| Crystal | Case | Theory | Mean atomic volume [Å3/atom] | experimental value |
|---|---|---|---|---|
| carobbiite (KF) | pressurized to 3 GPa | PET-OMAD-S (machine-learned potential) | 17.3 | KF (Fm-3m) at ambient pressure: volume = 19.11 Å³/atom (diffraction) |
| A15 Ta₃Sn | - | LDA | 17.7 | volume = 18.36 Å³/atom (diffraction) |